DFT results

compound  space group  case  method  result  measured
CoPt3  Pm-3m  +2% biaxial strain in the (110) plane  vdW-DF-cx  net magnetic moment 0.70 μB/atom  unstrained Co0.25Pt0.75 (Pm-3m): saturation moment per atom = 0.7 μB
NiAs-type ZrTe  -  -  PET-OMat-S (machine-learned potential)  formation energy -0.83 eV/atom  -
monoclinic Ag2 Cd1 Ge1 S3 Te1  Pm  -  DFT-PBEsol  energy relative to the Cm order 4.152 meV/atom  -
tetragonal B1 Ni2 Ru4 Ti2  I4/mmm  -  DFT-PBEsol  formation energy -0.41 eV/atom  -